EuIn₁₇SbSe₈S₉ (P3m1, trigonal) | r²SCAN+rVV10 | volume 32 Å³/atom
PbAs₂O₆ (P3̄1m, trigonal), neutral O-site vacancy (V_{O}), at the O-rich extreme | HSE06 | formation energy 3.5 eV
LiTaGa2 (P4/mmm), (101) surface | PBEsol | work function 4.0 eV
Co₄₅Pt₁₅N₈ (P3̄m1, trigonal) | r2SCAN | formation energy 0.0 eV/atom
PrCo2Ge2 (I4/mmm) | r2SCAN | density 7.94 g/cm³ | energy above competing phases -29 meV/atom | states at Fermi level 0.56 per eV per atom
TiAl8C7 (R-3m) | r2SCAN | volume 11 Å³/atom
KLiY₂Ge₂S₆ (P2₁/m, monoclinic) | r²SCAN+rVV10 | bulk modulus 31 GPa
CsGe₃P₃ (C2/m, monoclinic) | r²SCAN+rVV10 | computed band gap 1.4 eV
TiGeO4 (P2/c) | r²SCANh | computed least direct gap 3.97 eV | density 5.33 g/cm³ | energy above competing phases 33 meV/atom
NiCu₂Be₃ (P3̄m1, trigonal), H interstitial (Hᵢ) | r2SCAN | binding energy of one added H atom -0.76 eV | volume that one added H atom takes up 3.6 Å³ | change of the cell's net moment with one H atom added 0.00 μB
BST 50/50(101) surface (P4/mmm, tetragonal) | the study of adsorption in HSE06+D4 (starting from r²SCAN's structures) | adsorption energy of CO by HSE06+D4 -0.43 eV
MgZnBe2Te4 (I-4) | r²SCAN+rVV10 | density 4.87 g/cm³ | energy above competing phases 30 meV/atom | cohesive energy 3.24 eV/atom
SrCa₂GeI₂ (Fddd, orthorhombic) | r²SCAN+rVV10 | net magnetic moment 0.0 μB/atom
Be3ReO2(OH)N2 (Pm), gap: HSE06, wavelength: 589, thickness: 500 | r²SCAN+rVV10 | computed Kane energy of the transition across the least direct gap 4.26 eV
Nb₂Mn₂FeSi (C2/m, monoclinic) | r2SCAN | density 7.74 g/cm³ | energy above competing phases 5 meV/atom | cohesive energy 5.12 eV/atom | states at Fermi level 0.60 per eV per atom
BaSn₃₀MoSe₃₂ (P1, triclinic) | r²SCAN+rVV10 | net magnetic moment 0.0 μB/atom
RbGaS₂ (C2/c, monoclinic) | r2SCAN | volume 27 Å³/atom; vs experimental value: volume 26.01 Å³/atom (293 K, diffraction)
LiPd₂Al₃(011̄2) surface (P3̄m1, trigonal) | r2SCAN | surface energy 1.2 J/m2
HoIr (Pm3̄m, cubic) | r2SCAN | volume 19 Å³/atom; vs experimental value: volume 19.36 Å³/atom (diffraction)
ZnGe₃O₇ (P1̄, triclinic) | r2SCAN | volume 10 Å³/atom
Ba₂HfZrO₆ (Fm3̄m, cubic) | r2SCAN | volume 15 Å³/atom
HfNb₃Se₂ (Cm, monoclinic) | r²SCAN+rVV10 | formation energy -0.7 eV/atom
Li7BiS2 (I4/mmm) | r²SCAN+rVV10 | formation energy -1.1 eV/atom
Ca₃Pd₂ (R3̄, rhombohedral) | r2SCAN | volume 26 Å³/atom